First-principles data

| compound | symmetry | case | functional | remark | theoretical band gap E$_{g}$ [eV] | expt. |
|---|---|---|---|---|---|---|
| Eu$_{2}$ZnGe$_{2}$OS$_{6}$ | P$\bar{4}$2$_{1}$m, No. 113 | - | PBE0 | - | 2.69 | band gap = 2.35 eV (powder, diffuse reflectance) |
| In$_{2}$Te$_{3}$ | Imm2, No. 44 | on the r2SCAN+rVV10 structure | DFT-HSE06 | - | 0.93 | In2Te3 (F-43m): band gap = 1.2 eV |
| SbTeI | C2/m | on the r2SCAN+rVV10 structure | CAM-B3LYP | - | 3.54 | SbTeI (phase not stated): optical gap = 1.28 eV (in the basal plane, E perpendicular to c) |
| matlockite-type PbBrF | - | - | r2SCAN0 | - | 4.47 | - |
| Bi$_{4}$GeTe$_{7}$ | P$\bar{3}$m1, No. 164 | on the r2SCAN+rVV10 structure | LC-ωPBE | - | 4.53 | band gap = 0.21 eV (powder, temperature dependence of resistivity in the intrinsic region) |
| Ba$_{3}$Ho$_{2}$P$_{4}$S$_{16}$ | Pbcn, No. 60 | on the r2SCAN structure | LC-ωPBE | 4f levels left out | 8.52 | - |
| rocksalt BaS | - | on the r2SCAN+rVV10 structure | evGW0 | - | 4.09 | band gap = 3.78 eV |
| 1T-VSe2 | P-3m1 | - | r2SCANh | - | 0.00 | - |
| LBO (LiB3O5) | Pna21 | - | r2SCANh | - | 8.12 | band gap = 7.78 eV (298 K, direct) |
| SmK3As2S8 | #15 | - | DFT (LDA) | 4f levels left out | 1.45 | band gap = 2.2 eV (UV/vis/NIR spectroscopy) |
| Ba$_{2}$ZnV$_{2}$O$_{8}$ | P2$_{1}$/c, No. 14 | - | PBE0 | - | 6.02 | - |
| lacunar spinel AlV$_{4}$S$_{8}$ | F$\bar{4}$3m, No. 216 | - | r2SCANh | - | 1.16 | - |
| Tl$_{2}$Hg$_{3}$S$_{4}$ | C2/c, No. 15 | on the r2SCAN+rVV10 structure | an optimally tuned hybrid with spin-orbit coupling | - | 2.33 | optical gap = 2.05 eV (at an unstated temperature) |
| LiSrBO$_{3}$ | P2$_{1}$/c, No. 14 | on the r2SCAN structure | HSE06 with spin-orbit coupling | - | 6.23 | LiSrBO3 (P21/c): optical gap = 5.81 eV (powder, sol-gel phosphor host, Gd-doped samples studied, diffuse reflectance) |
| Tl$_{2}$S | R3, No. 146 | on the r2SCAN+rVV10 structure | G₀W₀@PBE | - | 1.42 | band gap = 1.12 eV (anti-CdI2-type superstructure, optical absorption) |
| Sr2PbO4-type Cd$_{2}$SnO$_{4}$ | - | - | DFT-PBE | - | 0.42 | - |
| MnPSe$_{3}$ | R$\bar{3}$, No. 148 | - | DFT-PBE | - | 0.97 | optical gap = 2.5 eV |
| SrMg$_{3}$SiN$_{4}$ | I4$_{1}$/a, No. 88 | - | r2SCAN0 | - | 4.97 | band gap = 3.9 eV (approximate) |
| Cs$_{2}$AgVS$_{4}$ | Fddd, No. 70 | - | r2SCAN0 | - | 3.37 | - |
| scheelite-type PbWO$_{4}$ | I4$_{1}$/a, No. 88 | on the r2SCAN structure | an optimally tuned hybrid with spin-orbit coupling | - | 4.67 | band gap = 3.9 eV (scheelite) |
| In$_{4}$Se$_{3}$ | Pnnm, No. 58 | - | LAK | - | 0.92 | band gap = 0.65 eV (approximate) |
| 9R-BaRuO$_{3}$ | - | - | rev-vdW-DF2 | - | 0.00 | - |
| defect chalcopyrite ZnGa$_{2}$S$_{4}$ | - | on the r2SCAN structure | DFT-HSE06 | - | 3.55 | - |
| CrC$_{6}$O$_{6}$ | Pnma, No. 62 | - | PBE+D3 | D3 may have made this false | 3.59 | - |
| erlichmanite (OsS$_{2}$) | - | - | DFT-HSE06 | - | 1.08 | optical gap = 2.0 eV (298 K) |
| Tl$_{2}$Hg$_{3}$Se$_{4}$ | C2/c, No. 15 | on the r2SCAN+rVV10 structure | r2SCANh | - | 1.86 | optical gap = 1.57 eV (at an unstated temperature) |
| LiClO$_{4}$ | Pnma, No. 62 | - | vdW-DF2 | - | 5.19 | - |
| rhombohedral Sb2Te3 | R-3m | on the r2SCAN+rVV10 structure | mTASK | - | 0.46 | band gap = 0.3 eV (rhombohedral) |
| TaCl$_{4}$ | C2/m, No. 12 | - | PBE0 | - | 3.04 | - |
| Ag3PO4 | P-43n | on the r2SCAN structure | DD-RSH-CAM with spin-orbit coupling | - | 3.09 | - |
| normal spinel MgAl$_{2}$O$_{4}$ | - | on the r2SCAN structure | G₀W₀@r2SCAN | - | 8.80 | - |
| Pb$_{5}$S$_{2}$I$_{6}$ | C2/m, No. 12 | on the r2SCAN+rVV10 structure | r2SCANh | - | 2.60 | optical gap = 2.0 eV (approximate value, reflection spectra) |